Simulation summary

compound & symmetry & system & functional & remark & result & measured \\
\hline
tetragonal CsAuBr₃ perovskite(100) surface & I4/mmm & film thickness 3.8 Å & HSE06@PBE & - & calculated E_gap 1.65 eV & bulk CsAuBr3 (distorted perovskite, I4/mmm): optical gap 1.6 eV (optical reflectivity) \\
Ba1 Pt1(112̄0) surface & P6₃/mmc & film thickness 12.5 Å & HSE06 & doubtful: it includes the strain energy of another functional's geometry & specific surface energy 0.64 J/m² & - \\
RbMnVBr6 & P312 & - & r2SCAN & - & highest spin moment of any atom 4.563 μB & - \\
Al8 Sc1 V4 & I4/mmm & Ga replacing Al (10-fold site), 1 in every 16 substituted & TM & - & electronic density of states near the Fermi level (within about 0.4 eV) 0.674 states/eV per atom & - \\
Mo2 S3 Se5 V2 & P3m1 & Fe replacing vanadium (next to 6 Se), 1 in every 6 substituted & LDA & - & electronic density of states near the Fermi level (within about 0.4 eV) 0.303 states/eV per atom; spin polarisation near the Fermi level -5.37 %; total magnetization of the cell 1.368 μB; highest spin moment of any atom 0.477 μB & - \\
Ag1 Ga1 P2 S6 & C2 & - & TASK & - & average electron effective mass 0.62 m0 & - \\
body-centered cubic Na & - & - & PBEsol & - & mean atomic volume 36.3 Å3/atom & volume 37.71 Å³/atom (5 K, diffraction) \\
ordered Sr₀.₅Ca₀.₅I₂ & P2/m & two-dimensional crystal, 2-layer slab & PBEsol+D3 & - & E_vac − E_VBM 6.73 eV & - \\
Fe7 Si1(100) surface & I4/mmm & film thickness 3.9 Å & PBEsol+SOC & - & electronic density of states near the Fermi level (within about 0.2 eV) 1.097 states/eV per atom; highest spin moment of any atom 2.526 μB; largest magnitude of the atomic orbital moment μL 0.060 μB & - \\
As1 Cr1 Rh1(101̄0) surface & P6̄2m & film thickness 11.1 Å & MACE-MPA-0 (machine-learned potential) & not the ground state & specific surface energy 1.20 J/m² & - \\
Mg2 N4 Ti1 Zr1 & P2/m & Sc replacing Zr, 1 in every 4 substituted & r²SCAN+SOC & doubtful: it includes the strain energy of another functional's geometry & ΔE_sub 1.08 eV & - \\
Ir2 Ti3 Zn3(101̄0) surface & P6̄2m & film thickness 18.1 Å & HSE06 & - & calculated E_gap 0.00 eV & - \\
zinc blende GaP & F4̄3m & As replacing Ga, 1 in every 16 substituted & HSE06 & - & calculated max. energy gap near EF 0.938 eV; calculated E_LUMO − E_HOMO 0.938 eV & undoped GaP (F-43m): band gap 2.26 eV (300 K) \\
Ni5 Pd4 & I4/mmm & - & PBEsol+DMFT & - & largest paramagnetic-state d-shell local moment at long times 0.562 μB; highest instantaneous on-site magnetic moment of the d electrons 1.056 μB; quasi-particle mass in units of the bare band mass 2.692 & - \\
Ag5 Ga6 Mg1 & C2/m & neutral Mg-on-Ag antisite defect (next to 6 Ag and 6 Ga), 36-atom cell, chemical potentials of the pure elements & HSE06 & doubtful: it includes the strain energy of another functional's geometry & energy of formation -0.30 eV & - \\
rhombohedral double perovskite Ba₂BiTaO₆ & - & C replacing O, 1 in every 18 substituted & DSH & - & calculated max. energy gap near EF 2.154 eV; calculated E_LUMO − E_HOMO 2.154 eV; total magnetization of the cell 2 μB; highest spin moment of any atom 1.309 μB & Ba2BiTaO6 (R-3): band gap 3.2 eV (film, 40 nm, optical absorption) \\
Ag1 Ga2 La1 & Cmcm & - & PET-OMat-S (machine-learned potential) & - & formation energy per atom -0.51 eV per atom & - \\
C5 Ta2 W3 & P6̄m2 & - & LDA (VWN) & - & electronic density of states near the Fermi level (within about 0.4 eV) 0.421 states/eV per atom & - \\
Au3 Zr1(100) surface & Pmmn & film thickness 12.0 Å & HSE06 & doubtful: it includes the strain energy of another functional's geometry & specific surface energy 1.39 J/m² & - \\
Se5 Sr4 Y1 & I4/m & Zr replacing Sr, 1 in every 16 substituted & HSE06 & - & ΔE_sub 2.65 eV & - \\
Al1 Co1 Mn2 & F4̄3m & Sb replacing Al, with 12.5% antimony & r2SCAN & - & calculated E_LUMO − E_HOMO 0.000 eV & - \\
Mo4 Ta1 W4 & - & slab model of the (100) surface, thickness t ≈ 10 Å (ordered-cell indices), Cr substitution at the outermost Mo sites & PBEsol & - & E_vac − EF 3.94 eV & - \\
Mn2 Si1 W1(110) surface & Fm3̄m & film thickness 4.1 Å & WC & - & electronic density of states near the Fermi level (within about 0.2 eV) 1.121 states/eV per atom; spin polarisation near the Fermi level -22.36 %; highest spin moment of any atom 1.471 μB & - \\
Fe1 Hg1 O1 & C2/m & - & HSE06 & - & electronic density of states near the Fermi level (within about 0.2 eV) 0.272 states/eV per atom; spin polarisation near the Fermi level -28.02 %; highest spin moment of any atom 3.286 μB & - \\
Al1 Mo1 Pd6 & P4/mmm & neutral Mo vacancy, 32-atom cell, chemical potentials of the pure elements & HSE06 & doubtful: it includes the strain energy of another functional's geometry & energy of formation 0.28 eV & - \\
In5AlNP5 & P1 & O substituting for N, 1 in 4 & PBEsol & - & ΔE_sub -2.52 eV & - \\
Nb2 Ti1(100) surface & I4/mmm & film thickness 11.4 Å & MACE-MPA-0 (machine-learned potential) & - & specific surface energy 1.94 J/m² & - \\
ordered PdSe₀.₅S₁.₅ & P2₁ & Bi replacing Se, 1 in every 4 substituted & MS0 & doubtful: it includes the strain energy of another functional's geometry & ΔE_sub 1.14 eV & - \\
Zr3TiSeTe7 & P3m1 & neutral Zr vacancy (site 3 of 3), 36-atom cell, from the pure elements & HSE06+D3(BJ) & doubtful: it includes the strain energy of another functional's geometry & energy of formation 5.78 eV & - \\
Al1 In2 O6 V1 & R3 & - & r2SCAN & - & a-axis lattice constant 5.216 angstrom; unit cell dimension c 13.68 angstrom & - \\
Ta5Fe & P4/mmm & (110) surface, 6.7 Å film & vdW-DF-cx & - & electronic density of states near the Fermi level (within about 0.2 eV) 1.337 states/eV per atom; spin polarisation near the Fermi level 6.53 %; highest spin moment of any atom 0.853 μB & - \\
LaY2In6 & P6/mmm & neutral Y interstitial, 27-atom cell, from the pure elements & r2SCAN & doubtful & energy of formation 2.69 eV & - \\